Computed values

rhombohedral Al<sub>5</sub>Ta (space group #167) / DFT-PBEsol / atomic volume: 16.0 A^3/atom
hexagonal Ga<sub>2</sub>La (space group #191) / DFT (LDA) / atomic volume: 22.6 A^3/atom; vs measured: volume = 23.72 Å³/atom (293 K, diffraction)
tetragonal ordered Cd<sub>0.5</sub>Zn<sub>0.5</sub>S (space group #115), +0.5% isotropic strain within the (110) plane / DFT-PBE / atomic volume: 23.1 A^3/atom
W2CrO9 (space group Cmmm) / DFT-PBE / atomic volume: 14.6 A^3/atom
Y2Sc3Al2N7 (space group R3m), +0.5% biaxial strain in the (0001) plane / DFT-PBEsol / atomic volume: 11.3 A^3/atom
HfSSe (space group P3m1), -2.4% biaxial strain in the (0001) plane / PBE+D3(BJ) / atomic volume: 22.0 A^3/atom
cubic trinickel silicide (space group #221) / DFT (LDA) / atomic volume: 10.1 A^3/atom
Hf6CN5 (space group C2/m) / DFT-PBE / atomic volume: 11.8 A^3/atom
tetragonal Li<sub>6</sub>MnO<sub>4</sub> (space group #137) / PBE+U / atomic volume: 9.5 A^3/atom
trigonal BiLaO<sub>6</sub>Ti (space group #149) / DFT-PBE / atomic volume: 14.7 A^3/atom
SnGeSi2O8 (space group P1), +1.6% uniaxial strain along [001] / rigid-ion Morse (force field) / atomic volume: 18.1 A^3/atom
hexagonal iron palladium (space group #194) / EAM (force field) / atomic volume: 13.3 A^3/atom
β-quartz silicon dioxide, -1.6% isotropic strain within the (0001) plane / r2SCAN+rVV10 / atomic volume: 13.4 A^3/atom; vs measured: unstrained SiO2 (P6222): volume = 13.23 Å³/atom (diffraction)
monoclinic S<sub>3</sub>Se<sub>3</sub>Sn<sub>8</sub>Te<sub>2</sub> (space group #6), [100] axis strained uniaxially by -3% / optB88-vdW / atomic volume: 30.2 A^3/atom
α-boron, [1-100] axis strained uniaxially by +3% / PET-MAD-S 1.6 (machine-learned potential) / atomic volume: 7.3 A^3/atom; vs measured: unstrained B (R-3m): volume = 7.32 Å³/atom (diffraction)
tetragonal BiLuO<sub>6</sub>Ti<sub>2</sub> (space group #123), 4 GPa / PET-OMat-S (machine-learned potential) / atomic volume: 11.8 A^3/atom